Simulation summary

* tetragonal CrHfF6 (chromium hafnium fluoride) (No. 139), under an applied pressure of 9 GPa: SevenNet-0 (machine-learned potential) (remark: doubtful) volume 16.0 Å³ per atom
* tetragonal Ga2Te5 (gallium telluride) (No. 87), applied [001]–[100] shear of +3.38%: RS-DDH computed band gap 1.43 eV [experimental value: Ga2Te5 (I4/m): smallest direct gap 1.36 eV (film, optical absorption corrected for scattering)]
* tetragonal Mo-Ni-Ga compound MoNi2Ga (No. 123): r2SCAN lattice constant a 2.677 Å, lattice constant c 6.914 Å, density 9.486 g/cm³, mean distance to the nearest neighbour 2.522 Å
* tetragonal YCr2Ge2 (yttrium chromium germanide) (No. 139): PET-OMat-S (machine-learned potential) lowest optical phonon at the zone centre (negative if imaginary) -110.1 cm⁻¹